Simulation summary

MACE-MPA-0 (machine-learned potential) gives white tin (Sn) an average volume per atom of 28.4 Å^3/atom. When Sn (I41/amd) is measured, the volume is 27.05 Å³/atom (diffraction).

PET-OMat-S (machine-learned potential) predicts that SnSi₃C₄ (P3m1) (biaxial ε∥ = +3%, (0001) plane) has a ΔE vs. the undeformed cell of 27.18 meV per atom and an average in-plane stress (tensile positive) of 11.65 GPa.

MACE-MPA-0+D3(BJ) (machine-learned potential) gives W2S3Se (P21/m) a relative energy vs. Pmm2 ordering of -4.107 meV per atom.

PET-OMat-S (machine-learned potential) predicts that Fe₂PtNi₉ (Cmmm) (uniaxial strain ε = +0.8% along [100]) has an average volume per atom of 11.4 Å^3/atom.

r2SCAN predicts that an atomically thin sheet of SnBiSbTe₄ (remark: doubtful) has a conduction band minimum below the vacuum level of 4.29 eV.

LDA gives B1 PbS (Pmmn before relaxation) a formation energy of -0.62 eV/atom. In the lab, it shows a formation enthalpy of -100.4 kJ/mol (298 K).

LDA gives aragonite CaCO₃ (Pnma) a me* of 1.01 m₀.

mBJ predicts that B₃AsSb₂ (P3m1) has a calculated band gap of 1.04 eV.